ordered In0.6Al0.4P (Imm2), neutral Cu_i, 30-atom simulation cell
functional: r2SCAN meta-GGA
calculated widest band gap in the vicinity of the Fermi level: 1.673 eV
calculated electronic gap between occupied and empty levels: 0.000 eV
experimental value: In0.6Al0.4P (alloy, P63mc): band gap = 2.23 eV (nanostructure, 300 K, photoluminescence)

Al2NiO4 (Fddd)
functional: DFT (PBEsol)
unit-cell parameter a: 8.068 angstrom
b lattice parameter: 8.069 angstrom
c lattice constant: 8.069 angstrom